{"formula": "PtTiSi", "sg": "F-43m", "case": "under an applied pressure of 4 GPa", "xc": "SCAN+rVV10", "volume per atom [Å³/atom]": 16}
{"formula": "Cs2Rb2BeAs2", "sg": "R-3m", "xc": "r2SCAN meta-GGA", "ΔEf [eV per atom]": -0.6}
{"formula": "NbTa3C2", "sg": "Pm", "xc": "DFT (PBEsol)", "volume per atom [Å³/atom]": 14}
{"formula": "TiLi2I6", "sg": "R-3", "xc": "rVV10", "remark": "without LO-TO splitting", "maximum zone-center phonon frequency (no LO-TO splitting) [cm-1]": 257}
{"formula": "LiNaRb2Te2", "sg": "P-4m2", "case": "fixed Cs2NaLiTe2 cell", "xc": "DSH", "theoretical energy band gap [eV]": 3.6}
{"formula": "Al4In2P5As", "sg": "P3m1", "xc": "DFT (PBEsol)", "ΔEf [eV per atom]": -0.4}
{"formula": "Mo2HfTaP4", "sg": "Amm2", "xc": "DFT (PBEsol)", "electrical resistivity at 300 K [micro-ohm cm]": 28}
{"formula": "Ru2Ga3", "sg": "I4/mmm", "xc": "DFT (PBEsol)", "ΔEf [eV per atom]": -0.3}
{"formula": "Nb3TaAs2P2", "sg": "Cm", "case": "-2.4% (001) biaxial strain", "xc": "r2SCAN meta-GGA", "lowest zone-centre optic mode frequency (negative when imaginary) [cm-1]": 140.4}
{"formula": "LuOBr", "sg": "P4/nmm", "case": "on the lattice of LaOBr", "xc": "HSE06+BSE", "refractive index at λ = 589 nm from the Bethe–Salpeter equation": 2.197}
{"formula": "Al5Ba", "sg": "P6/mmm", "xc": "r2SCAN meta-GGA", "electronic density of states near the Fermi level (within about 0.2 eV) [states/eV per atom]": 0.405, "unscreened plasma energy averaged over polarisation directions [eV]": 6.193, "intraband plasma energy for polarisation parallel to the basal plane [eV]": 7.257, "free-carrier plasma energy in the c direction [eV]": 3.116, "direction-averaged ρλ [10⁻¹⁶ Ω m²]": 12.24, "resistivity–mean free path product in the basal plane [10⁻¹⁶ Ω m²]": 9.302}
{"formula": "1T-HfSe2", "sg": "P-3m1", "case": "+1% uniaxial strain along [0001], other dimensions held", "xc": "DFT-LDA", "theoretical minimum direct band gap [eV]": 1.406, "observed": "unstrained HfSe2 (1T, P-3m1): smallest direct gap 2.02 eV (reflectivity)"}
{"formula": "ZnAgAu2Y2Mg2", "sg": "P-4m2", "case": "fixed Mg2Sc2Au2AgZn cell", "xc": "r2SCAN meta-GGA", "nearest-neighbor distance averaged over all atoms [Å]": 2.861, "mean bond length between the Y site and its 8 nearest neighbours [Å]": 2.870}
{"formula": "Hf2SrBa2O7", "sg": "I4/mmm", "xc": "WC", "volume per atom [Å³/atom]": 15}
{"formula": "Ti2PtPdGa2", "sg": "P-6m2", "case": "at 16 GPa", "xc": "r2SCAN meta-GGA", "remark": "without LO-TO splitting", "maximum zone-center phonon frequency (no LO-TO splitting) [cm-1]": 341}
{"formula": "Mg4SSe2Te", "sg": "P-4m2", "case": "-1.6% uniaxial strain along [110]", "xc": "PET-OMat-S (machine-learned potential)", "elastic strain energy [meV per atom]": 0.588, "uniaxial stress (tension positive) [GPa]": -0.429}
{"formula": "WK2O4", "sg": "I-42m", "xc": "MACE-MPA-0 (machine-learned potential)", "modulus of rigidity (Hill average) [GPa]": 2.93, "isotropic Young's modulus in the Voigt–Reuss–Hill (VRH) scheme [GPa]": 8.40, "second-order elastic constant C11 [GPa]": 30.12, "second-order elastic constant C12 [GPa]": 17.30, "second-order elastic constant C13 [GPa]": 17.98, "second-order elastic constant C33 [GPa]": 21.96}
{"formula": "Ag2CaSiS4", "sg": "I222", "xc": "MACE-MPA-0 (machine-learned potential)", "volume per atom [Å³/atom]": 21}
{"formula": "K3RbFr2H6", "sg": "Cm", "xc": "HSE06 hybrid DFT", "theoretical minimum direct band gap [eV]": 3.305}
{"formula": "Al2Pt3PdZr2", "sg": "P3m1", "xc": "DFT-LDA", "electronic density of states near the Fermi level (within about 0.2 eV) [states/eV per atom]": 0.590}
{"formula": "CuCa2O2Br", "sg": "R-3m", "xc": "r2SCAN meta-GGA", "theoretical minimum direct band gap [eV]": 3.137}
{"formula": "γ-InSe", "case": "-3% [1-100] uniaxial strain", "xc": "evGW@r2SCAN", "theoretical energy band gap [eV]": 1.7, "observed": "unstrained InSe (rhombohedral, R3m): band gap 1.32 eV (indirect)"}
{"formula": "Be2SSe", "sg": "I-42d", "xc": "DFT (PBEsol)", "second-order elastic constant C13 [GPa]": 60.20, "second-order elastic constant C33 [GPa]": 144.1, "second-order elastic constant C44 [GPa]": 73.95, "Poisson's ratio νH in the Hill approximation": 0.227, "isotropic aggregate VP [km s⁻¹]": 6.955, "isotropic aggregate VS [km s⁻¹]": 4.135}
{"formula": "Zn3Hg2Se4Te", "sg": "R3m", "case": "under an applied pressure of 2 GPa", "xc": "MACE-MPA-0 (machine-learned potential)", "lowest zone-centre optic mode frequency (negative when imaginary) [cm-1]": 14.60}
{"formula": "HfCu2S3", "sg": "C2/m", "xc": "HSE06 hybrid DFT", "volume per atom [Å³/atom]": 19}
{"formula": "AlAgPdHf", "sg": "F-43m", "case": "under an applied pressure of 20 GPa", "xc": "DFT (PBEsol)", "remark": "without LO-TO splitting", "maximum zone-center phonon frequency (no LO-TO splitting) [cm-1]": 284}
{"formula": "Al2CuAsS2", "sg": "I-4m2", "xc": "DFT-LDA", "second-order elastic constant C13 [GPa]": 70.57, "second-order elastic constant C33 [GPa]": 117.1, "second-order elastic constant C44 [GPa]": 46.10, "Poisson's ratio νH in the Hill approximation": 0.317, "isotropic aggregate VP [km s⁻¹]": 6.083, "isotropic aggregate VS [km s⁻¹]": 3.146}
{"formula": "Cu2TlCsBr2Cl2", "sg": "C2", "xc": "DFT (PBEsol)", "average electronic part of the relative permittivity": 3.740, "mean long-wavelength refractive index": 1.934}
{"formula": "SnInAgHf", "sg": "Pmmm", "xc": "r2SCAN meta-GGA", "volume per atom [Å³/atom]": 21}
{"formula": "Hg2Ge2Bi3As", "sg": "C2", "xc": "r2SCAN meta-GGA", "theoretical density [g/cm3]": 8.166, "nearest-neighbor distance averaged over all atoms [Å]": 2.635, "unit-cell parameter a [Å]": 13.66, "b-axis length [Å]": 6.354, "length of lattice vector c [Å]": 6.516, "angle β between the conventional lattice vectors a and c [degrees]": 116.1}
{"formula": "Pt2ZrS2Te4", "sg": "P3m1", "xc": "rVV10", "electronic density of states near the Fermi level (within about 0.2 eV) [states/eV per atom]": 0.473, "modulus of rigidity (Hill average) [GPa]": 26.03, "isotropic Young's modulus in the Voigt–Reuss–Hill (VRH) scheme [GPa]": 65.46, "second-order elastic constant C11 [GPa]": 115.0, "second-order elastic constant C12 [GPa]": 36.26, "second-order elastic constant C13 [GPa]": 26.66}
{"formula": "PtTa", "sg": "Pmma", "case": "+2% [001] uniaxial strain", "xc": "DFT-LDA", "theoretical energy band gap [eV]": 0.0, "observed": "unstrained PtTa (phase not stated): band gap 0 eV (a metal, no gap)"}